Simulation summary

Compound	Space group	Case	expt.	Method	Remark	Result
MgCrP2O7	C2	-	-	optB86b-vdW+U	-	maximum spin magnetic moment on a single atom 3.766 μ_B
RuB₂	-	film with its surfaces parallel to the (110) planes, with a thickness of about 7 Å	-	HSE06	doubtful	work function 5.47 eV
TiSi	Cmmm	-	TiSi (Pnma): band gap 0 eV (metallic, no gap)	HSEsol	-	computed bandgap 0.00 eV
ordered Cd₀.₇₅Zn₀.₂₅S₀.₂₅Se₀.₇₅	Pm	neutral S antisite on the Se site (site 3 of 3), vs. pure elements, 32 atoms/cell	-	PET-OMAD-S (machine-learned potential)	-	ΔEf -0.20 eV
RbUO3	Pm-3m	Na substituting for Rb, 1 in 8	-	Hartree-Fock	-	computed E_LUMO − E_HOMO 13.81 eV
ThTlTe₂Br(010) surface	P2₁/m	6.7 Å thick film	-	PBEsol	-	surface energy 0.38 J m⁻²
Ti2Ru	P4/mmm	neutral Ru vacancy, 24-atom cell, Ti-rich	-	PBEsol	-	ΔEf 1.43 eV
LaAg₂Al₂	P4/nmm	neutral vacancy on the Al sublattice (5-fold site), vs. pure elements, 40 atoms/cell	-	AM05	doubtful: it includes the strain energy of another functional's geometry	ΔEf 1.63 eV
pyrite-type PdN2	Pa-3	Cr substituting for Pd, 1 in 16	-	r2SCAN	doubtful: the moment doesn't fit the electron count, so bands are partly filled on this k-mesh	total magnetic moment per cell 3.407 μ_B; maximum spin magnetic moment on a single atom 2.905 μ_B
Ba2BiTaO6	R-3	Ga substituting for Ta, 1 in 4	-	PET-OMat-S (machine-learned potential)	-	substitution energy E_sub 6.53 eV
spodumene (LiAlSi₂O₆)	-	(001)-oriented surface, 7.4 Å thick film	-	r2SCAN	-	electron affinity 2.65 eV
Tl₂RuCl₂Br₄(110) surface	C2/m	17.0 Å thick film	-	r2SCAN	-	surface energy 0.08 J m⁻²
LaRu₂Al₂B	P4/mmm	-	volume 16.73 Å³/atom (295 K, diffraction)	r2SCAN	-	mean atomic volume 16.8 A^3/atom
HgGeS(11-20) surface	P3m1	7.1 Å thick film	-	LDA	-	E_vac − E_VBM 5.52 eV
Nb₂IrPdSi₂	Pmc2₁	Ge dopant on a Si site (site 1 of 2), 1 out of 8	-	PBEsol	-	DOS near EF (about ±0.4 eV) 0.503 states/eV per atom
TaV5C4	C2/m	(100) surface, 6.1 Å film	-	r2SCAN	-	surface energy 2.47 J m⁻²